{"formula": "LaYAl2O6", "sg": "R32, no. 155", "case": "biaxially strained by -3% in the (10-10) plane", "xc": "HSE", "remark": "doubtful: the cells may differ in a second way, such as a distortion that only some of them made, so their differences needn't come from the stated change", "calculated direct band gap [eV]": 5.495}
{"formula": "Ge6Sn2Se7Te", "sg": "Pm", "case": "+1.5% biaxial strain in the (001) plane", "xc": "GGA-PBE", "calculated direct band gap [eV]": 0.353}
{"formula": "rutile SnO2", "sg": "P42/mnm", "xc": "PBE0", "calculated direct band gap [eV]": 3.084, "experimental value": "band gap = 3.6 eV (n-type)"}
{"formula": "SnGeSi2O8", "sg": "Pmmm, no. 47", "xc": "PBE0@PBE", "calculated direct band gap [eV]": 4.800}
{"formula": "CdZn3S4", "sg": "P3m1, no. 156", "xc": "WC", "calculated direct band gap [eV]": 1.367, "experimental value": "Cd0.25Zn0.75S (alloy, P63mc): band gap = 3.2 eV (film, optical absorption)"}
{"formula": "Na3Cl2Br", "sg": "P-6m2, no. 187", "case": "biaxially strained by +3% in the (0001) plane", "xc": "GW (G0W0 from PBE)", "calculated direct band gap [eV]": 6.532}
{"formula": "zinc-blende indium antimonide", "sg": "F-43m, no. 216", "case": "ε_[111] = -1.2%, uniaxial", "xc": "r²SCAN", "remark": "doubtful: the gap is so narrow that the bands may be crossed or inverted", "calculated direct band gap [eV]": 0.072, "experimental value": "unstrained InSb (zincblende, F-43m): band gap = 0.18 eV (298 K)"}
{"formula": "hafnon (hafnium silicate)", "xc": "HSE06@PBE", "calculated direct band gap [eV]": 7.895}
{"formula": "CsTaS3", "sg": "P6_3mc, no. 186", "case": "biaxially strained by -2% in the (0001) plane", "xc": "HSE06@PBE", "calculated direct band gap [eV]": 1.252}
{"formula": "Ge2Sb2S5", "sg": "Cm", "case": "+1.6% uniaxial strain along [001]", "xc": "r²SCAN", "remark": "doubtful: the cells may differ in a second way, such as a distortion that only some of them made, so their differences needn't come from the stated change", "calculated direct band gap [eV]": 0.457}
{"formula": "BaCaZr2O6", "sg": "I-42m, no. 121", "xc": "HSE06@PBE", "calculated direct band gap [eV]": 5.527}
{"formula": "lithium hafnate", "sg": "C2/m, no. 12", "case": "biaxially strained by +3% in the (001) plane", "xc": "GGA-PBE", "calculated direct band gap [eV]": 4.447}
{"formula": "WMo3S6Se2", "sg": "Cm", "case": "+4.5% biaxial strain in the (100) plane", "xc": "GGA-PBE", "calculated direct band gap [eV]": 0.797}
{"formula": "1T-tin diselenide", "case": "ε_[1-100] = -1.5%, uniaxial", "xc": "LDA (VWN)", "remark": "doubtful: the gap is so narrow that the bands may be crossed or inverted", "calculated direct band gap [eV]": 0.756, "experimental value": "unstrained SnSe2 (CdI2 type (C6), P-3m1): smallest direct gap = 1.62 eV (direct transition, optical absorption)"}
{"formula": "ScGa2Y3N6", "sg": "Cm, no. 8", "xc": "HSEsol", "calculated direct band gap [eV]": 2.786}
{"formula": "SnPtS2Se2", "case": "sheet", "xc": "GGA-PBE", "calculated direct band gap [eV]": 1.561}
{"formula": "cuprous oxide", "sg": "Pn-3m, no. 224", "case": "ε_[111] = -3%, uniaxial", "xc": "GW (G0W0 from PBE)", "remark": "doubtful: the result may have an error that comes from the set-up or the analysis", "calculated direct band gap [eV]": 1.045, "experimental value": "unstrained Cu2O (cuprite, Pn-3m): band gap = 2.1 eV"}
{"formula": "Ga3AlN4", "sg": "P3m1", "xc": "HSE06@PBE", "calculated direct band gap [eV]": 3.393, "experimental value": "Ga3AlN4 (alloy, P63mc): band gap = 3.95 eV (film, 106 nm, 300 K, spectroscopic ellipsometry)"}
{"formula": "Cs6OCl4", "sg": "R-3c, no. 167", "case": "keeping the Cs6OBr4 lattice", "xc": "GGA-PBEsol", "calculated direct band gap [eV]": 2.165}
{"formula": "In3PAs2", "sg": "I-4m2, no. 119", "case": "biaxially strained by -1.5% in the (001) plane", "xc": "r²SCAN", "calculated direct band gap [eV]": 0.431, "experimental value": "unstrained In3PAs2 (alloy, F-43m): band gap = 0.7 eV (0 K, transmission edge and photoluminescence)"}
{"formula": "SnSiO4", "sg": "Cmmm, no. 65", "case": "biaxially strained by -0.75% in the (010) plane", "xc": "PBE0@PBE", "calculated direct band gap [eV]": 4.963}
{"formula": "silica", "sg": "Cc, no. 9", "case": "ε_[010] = +3%, uniaxial", "xc": "HSE", "calculated direct band gap [eV]": 7.248, "experimental value": "unstrained SiO2 (P42/mnm): optical gap = 8.75 eV (single crystal, 290 K, optical absorption threshold)"}
{"formula": "wurtzite boron phosphide", "sg": "P6_3mc, no. 186", "case": "ε_[11-20] = +1.5%, uniaxial", "xc": "r²SCAN", "calculated direct band gap [eV]": 2.708, "experimental value": "BP (F-43m): smallest direct gap = 4.25 eV (film, photo- and electroreflectance)"}
{"formula": "Ba3Zr2SnO9", "sg": "P4/mmm, no. 123", "xc": "HSE", "calculated direct band gap [eV]": 4.101}
{"formula": "Ba2NF", "sg": "P-3m1, no. 164", "case": "biaxially strained by +1.5% in the (0001) plane", "xc": "HSE06@PBE", "calculated direct band gap [eV]": 2.660}
{"formula": "tungsten disulfide", "sg": "P6_3/mmc, no. 194", "case": "biaxially strained by +1.2% in the (0001) plane", "xc": "GFN1-xTB (tight binding)", "calculated direct band gap [eV]": 1.954, "experimental value": "unstrained WS2 (P63/mmc): smallest direct gap = 1.97 eV (spectroscopic ellipsometry)"}
{"formula": "iridarsenite (IrAs2)", "sg": "P21/c", "xc": "r²SCAN", "calculated direct band gap [eV]": 1.184}
{"formula": "cubic cesium lead chloride", "sg": "Pm-3m, no. 221", "xc": "GW (G0W0 from PBE)", "calculated direct band gap [eV]": 3.195}
{"formula": "Sr3Ti2SnO9", "sg": "P4/mmm", "xc": "PBE0", "calculated direct band gap [eV]": 4.443}
{"formula": "β-silicon nitride", "sg": "P6_3/m, no. 176", "case": "ε_[1-100] = +1.2%, uniaxial", "xc": "GFN1-xTB (tight binding)", "calculated direct band gap [eV]": 5.107, "experimental value": "unstrained Si3N4 (Fd-3m): band gap = 4.85 eV (powder, soft X-ray emission and absorption)"}
{"formula": "In2Ga3AlAs6", "sg": "P1, no. 1", "case": "biaxially strained by +2.4% in the (001) plane", "xc": "mBJ", "calculated direct band gap [eV]": 0.969}
{"formula": "K2Hg3Ge2S8", "sg": "C2, no. 5", "case": "uniaxially strained by +3% along [100], zero transverse strain", "xc": "HSE06@PBE", "calculated direct band gap [eV]": 3.078}